formula	space group	system	functional	remark	result	experiment
orthorhombic CsLaSeTe	No. 25	-	PBE	-	density ρ 3.686 g/cm³; average nearest-neighbor distance 3.117 Å; unit cell dimension a 4.820 Å; lattice constant b 5.115 Å; lattice parameter c 8.740 Å; La-site bond length averaged over the 4 nearest neighbours 2.999 Å	-
Ru2Co2PtAl5	P4mm	-1.2% uniaxial strain along [001]	MACE-MPA-0 (machine-learned potential)	-	volume per atom 13.0 Å^3/atom	-
L12 Ni3Ga	-	-	r2SCAN	-	magnetic moment 0.24 μ_B/atom	Ni3Ga (Pm-3m): saturation moment per atom = 0.122 μB (doped with 1 at.% Fe; printed per Fe atom, magnetization)
tetragonal BaAl2ZrO6	No. 123	-	SevenNet-l3i5 (machine-learned potential)	-	G_VRH 105.8 GPa; polycrystalline Young's modulus (Hill) 267.0 GPa; second-order elastic constant C11 277.8 GPa; second-order elastic constant C12 160.6 GPa; second-order elastic constant C13 113.6 GPa; second-order elastic constant C33 348.0 GPa	-
tetragonal HgBrI	No. 115	-	SevenNet-l3i5+D3(BJ) (machine-learned potential)	-	E_form -0.59 eV per atom	-
trigonal TiO2	No. 154	using the SnO2 cell parameters	PBEsol	-	m_h* (harmonic average over directions) 2.017 m0	unstrained TiO2 (anatase, I41/amd): hole mass = 0.8 m_e
orthorhombic TaSbO5	No. 38	under uniaxial strain of -2.4% in the [010] direction, other dimensions fixed	PBEsol	-	average nearest-neighbor distance 1.917 Å; minimum distance from O to its nearest neighbors 1.855 Å; longest O bond length in the first coordination shell 2.201 Å	-
orthorhombic Ge2SeTe	No. 31	+1.12% shear deformation between [001] and [010]	r2SCAN+rVV10	-	computed energy band gap 0.50 eV	-
La2WTe6	R-3	at 1.5 GPa	PBE	-	electronic DOS in a window of about ±0.2 eV centered on the Fermi energy 0.693 states/eV per atom	-
orthorhombic Rb2Au2I3Cl3	No. 42	-	BLYP+D3	-	m_h* (harmonic average over directions) 0.155 m0	-
trigonal SiSn	No. 156	+2% equibiaxial strain in (11-20)	MACE-MPA-0 (machine-learned potential)	-	volume per atom 27.8 Å^3/atom	-
orthorhombic HfPN3	No. 38	-	PBEsol	doubtful	static relative permittivity 13.2	-
C54 TiSi2	No. 70	at 5 GPa	PET-OMat-S (machine-learned potential)	-	volume per atom 13.7 Å^3/atom	TiSi2 (Fddd) at ambient pressure: volume = 14.14 Å³/atom (diffraction)
TaWCo4	F-43m	spins ferromagnetic	LDA	-	computed energy band gap 0.00 eV	-
rhombohedral Mg2GeSiO6	No. 146	-	r2SCAN	doubtful: it includes the strain energy of another functional's geometry	E_form -2.69 eV per atom	-
LiEuGdTe3	Pnma	-	PBE+U	-	unit cell dimension a 11.61 Å; lattice constant b 4.458 Å; lattice parameter c 14.58 Å	-